DFT results

- CrTa4VB6 [#10]: r2SCAN D_calc 11.08 g/cm3, mean nearest-neighbor separation 2.206 angstrom, a-axis lattice constant 5.493 angstrom, lattice parameter b 3.170 angstrom, c 7.672 angstrom, interaxial angle β in the conventional cell 90.01 deg
- K2NiPbO4 [#10]: r2SCAN formation energy from the elements -1.31 eV atom⁻¹
- C10H10Br2O2 [Cc]: LDA average volume per atom 10.0 Å³/atom [experiment: volume = 11.84 Å³/atom (295 K, diffraction)]
- BaCaRh4In2 [#10]: PBEsol+DMFT maximum long-time d-shell magnetic moment in the paramagnetic phase 0.111 μB, largest instantaneous d-shell magnetic moment 1.131 μB, mass enhancement m*/m 1.202
- C26H8I2F14N2O4 [#2]: rVV10 average volume per atom 11.6 Å³/atom
- TaCo6Al5 [Cmmm]: EAM (force field) average volume per atom 13.4 Å³/atom
- Zr6PtSn [Pm-3]: PBEsol calculated E_gap 0.00 eV
- C15H30InN3O3S3 [#2], external pressure of 1.5 GPa: r2SCAN+D3(BJ) calculated E_gap 4.01 eV
- Cu3W13 [#38]: HSE06 formation energy from the elements 0.32 eV atom⁻¹
- Cs2KVCl6 [Fm-3m]: r2SCAN (remark: doubtful: the average over energy may be far from the value at the Fermi level itself, and can even change the other way) density of states within about 0.2 eV of the Fermi energy 0.793 states/eV per atom
- Hf4Zr2InBi2 [Amm2]: r2SCAN formation energy from the elements -0.26 eV atom⁻¹
- MgGeSe3 [Pnma]: PBEsol average volume per atom 21.4 Å³/atom